First-principles data

| compound | space group | case | method | remark | result | experiment |
|---|---|---|---|---|---|---|
| CaAl2Si2O7(OH)2·H2O | Cmcm, no. 63 | - | rev-vdW-DF2 | - | formation energy from the elements -2.5 eV/atom | formation enthalpy = -4846.4 kJ/mol for CaAl2Si2O7(OH)2(H2O) (lawsonite, 298.15 K) |
| KCl | - | - | optB86b-vdW | - | Γ-point TO mode frequency 150 1/cm | zone-centre TO phonon = 142 cm⁻¹ (infrared reflectivity oscillator fit) |
| rock salt CaSe | Fm-3m, no. 225 | - | BLYP | - | Γ-point TO mode frequency 154 1/cm | zone-centre TO phonon = 168 cm⁻¹ |
| B2 ScIr | - | - | MS2 | - | length of lattice vector a 3.201 Å | a = 3.206 Å |
| trirutile-type NiTa2O6 | - | - | HSE06+D3 | D3 may have made this false; in its own antiferromagnetic order | magnetization M 0.0 μ_B/atom | - |
| RbAuCl4 | C2/c, no. 15 | - | rev-vdW-DF2 | - | length of lattice vector a 12.227 Å; b 5.790 Å; lattice constant c 9.912 Å; angle between the a and c axes 101.36 deg | b = 5.902 Å (crystal structure determination, on the paper's own axes) |
| cubic perovskite KNiF3 | - | - | r2SCAN+rVV10 | - | calculated smallest direct gap 3.28 eV | band gap = 6.2 eV (cubic perovskite, approximate value) |
| K2O2 | Cmce, no. 64 | - | PBEsol | - | length of lattice vector a 6.657 Å; b 6.909 Å; lattice constant c 6.427 Å | a = 6.736, b = 7.001, c = 6.479 Å (diffraction, on the paper's own axes) |
| orthorhombic I | Cmce, no. 64 | - | r2SCANh | - | cell volume per atom 45 Å3/atom | volume = 42.63 Å³/atom (diffraction) |
| 1T-SnSe2 | P-3m1 | - | LAK | - | calculated smallest direct gap 1.59 eV | smallest direct gap = 1.62 eV (CdI2 type (C6), direct transition, optical absorption) |
| Tl2Hg3Te4 | C2/c, no. 15 | - | r2SCAN+D3 | - | cell volume per atom 33 Å3/atom | volume = 31.42 Å³/atom (293 K, diffraction) |
| β-MgMoO4 | C2/m | - | RPBE | - | cell volume per atom 14 Å3/atom | volume = 13.23 Å³/atom (293 K, diffraction) |
| ZrCl4 | P2/c, no. 13 | - | rVV10 | - | calculated smallest direct gap 3.41 eV | - |
| IrAs3 | Im-3 | - | BEEF-vdW | - | effective isotropic shear modulus μ 81.1 GPa; Young's modulus (isotropic average) 198 GPa; ν_iso 0.221; elastic modulus C11 235 GPa; elastic modulus C12 60.2 GPa; elastic modulus C13 60.2 GPa | - |
| B19 TiPd | Pmma, no. 51 | - | LAK | - | formation energy from the elements -0.4 eV/atom | - |
| PbF2 | Fm-3m, no. 225 | - | SCAN | - | cell volume per atom 17 Å3/atom | volume = 18.02 Å³/atom (diffraction) |
| IrSe2 | Pnma, no. 62 | - | AM05 | - | calculated smallest direct gap 0.52 eV | - |
| α-Na3PS4 | - | - | LAK | without LO-TO splitting | highest Γ-point phonon frequency 568 1/cm | highest zone-centre phonon = 570 cm⁻¹ (powder, 100 K, Raman) |
| orthorhombic K3SbS4 | - | - | B3LYP | - | calculated smallest direct gap 3.55 eV | - |
| elpasolite Cs2NaBiCl6 | - | - | BLYP | - | calculated smallest direct gap 3.78 eV | - |
| tetragonal AgGaS2 | - | - | MS2 | - | calculated smallest direct gap 1.39 eV | band gap = 2.73 eV (chalcopyrite, 300 K) |
| Tl2TeI6 | P21/c, no. 14 | on the r2SCAN+rVV10 structure | G0W0 from r2SCAN, plus r2SCAN's shift by spin-orbit coupling | - | calculated energy band gap 2.2 eV | optical gap = 1.47 eV (optical) |
| CaC2-type LuC2 | - | - | PBE | - | cell volume per atom 13 Å3/atom | - |
| Magnéli phase V5O9 | - | - | HSEsol | - | formation energy from the elements -2.7 eV/atom | formation enthalpy = -3380.4 kJ/mol (298 K) |
| rock salt RbH | - | - | r2SCAN | - | length of lattice vector a 6.022 Å | a = 6.04 Å (NaCl type (B1)) |
| n = 2 Ruddlesden–Popper Sr3Ti2O7 | - | - | PBE | - | formation energy from the elements -3.1 eV/atom | - |
| scheelite-type PbWO4 | - | - | HSE06+D3 | D3 may have made this false | bulk modulus B_0 74 GPa | bulk modulus = 66 GPa (powder, equation of state fitted to measured pressure-volume data) |
| Th3N4 | R-3m, no. 166 | - | PBE | - | formation energy from the elements -1.6 eV/atom | formation enthalpy = -1290 kJ/mol (298 K) |
| powellite (CaMoO4) | - | on the r2SCAN structure | HSE06 | - | calculated smallest direct gap 4.88 eV | band gap = 3.87 eV (powder, optical band gap) |
| PrAlO3 | R-3c | - | r2SCAN | - | cell volume per atom 11 Å3/atom | volume = 10.78 Å³/atom (diffraction) |
| Ba3Zr2S7 | P42/mnm | - | vdW-DF2 | - | cell volume per atom 29 Å3/atom | volume = 26.32 Å³/atom (153 K, diffraction) |
| α-KYbW2O8 | - | - | r2SCAN+D3 | in its own antiferromagnetic order | magnetization M 0.0 μ_B/atom | - |